Calculated properties

With r²SCAN+rVV10, we obtain for MgNb2O6 (Pbcn) a static dielectric constant κ of 21.2. Experimentally, it has a static permittivity of 21.7 (powder, microwave dielectric measurement).
Calculations on Cs₂Ba₃(P₂O₇)₂ (P2₁2₁2₁, #19) with MS2 yield a cell volume per atom of 17.8 Å^3/atom. Experiment gives it a volume of 17.60 Å³/atom (296 K, diffraction).
Calculations on B1 RbH with r²SCAN+D3 yield a cell length a of 5.949 angstrom. When RbH (Fm-3m) is measured, a = 6.05 Å (powder, 300 K).
Calculations on zinc-blende MnS with vdW-DF3-opt2 yield a theoretical smallest valence-to-conduction band separation at the same k-point of 1.14 eV.